Calculated properties

MgZn4O5 (R-3m), -1.5% biaxial strain in the (0001) plane by DFT-HSE06 → computed minimum direct band gap 3.246 eV [measured: Zn0.8Mg0.2O (alloy, Fm-3m): smallest direct gap = 4.73 eV (film, abstract says band gap)]
ordered W0.5Mo0.5Te2, two-dimensional (2D) nanosheet by HSE06@PBE → computed minimum direct band gap 1.533 eV
ordered Ta0.8Nb0.2C (R-3m), uniaxial strain ε = -2% along [0001] by AM05 → electronic DOS in a window of about ±0.2 eV centered on the Fermi energy 0.341 states/eV per atom, energy difference ΔE with respect to the unstrained lattice 6.465 meV per atom, uniaxial stress (tension positive) -9.619 GPa
WRuS4 (P21/c), at 5 GPa by DFT-PBEsol → electronic DOS in a window of about ±0.4 eV centered on the Fermi energy 0.610 states/eV per atom
ordered PtSb0.5As0.5 (P-6m2), (0001) biaxial strain, ε = -2% by DFT-PBE (remark: doubtful) → average electron speed at the Fermi level 6.233 10⁵ m/s
ordered TlCl0.5I0.5 (R-3m) by MACE-MPA-0 (machine-learned potential) → softest optical mode frequency at q = 0 (negative if unstable) 26.30 cm-1
Sb2Sn3 (Pn-3m), (001) biaxial strain, ε = +2% by DFT-PBE → cell volume per atom 37.9 A^3/atom
ordered Ge0.25Si0.75 (Fmm2) by DFT-PBE → formation energy from the elements 0.11 eV/atom
titanium monosilicide (Cmmm) by DFT-PBE (remark: without LO-TO splitting) → highest optical phonon frequency at Γ 352 cm-1
MoS2Se2Ti (P3m1) by DFT (LDA) (remark: doubtful: the average over energy may be far from the value at the Fermi level itself, and can even change the other way) → electronic DOS in a window of about ±0.4 eV centered on the Fermi energy 0.300 states/eV per atom
trigonal trimagnesium dibismuthide by DFT-PBE (remark: without LO-TO splitting) → highest optical phonon frequency at Γ 225 cm-1
KLaTi2O6 (Amm2), at 2 GPa by DFT-PBE → cell length a 7.857 Å, unit-cell parameter b 5.550 Å, lattice constant c 5.556 Å, ρ 5.068 g/cm3, average nearest-neighbor distance 2.081 Å, minimum first-shell coordination distance d_min of O 1.914 Å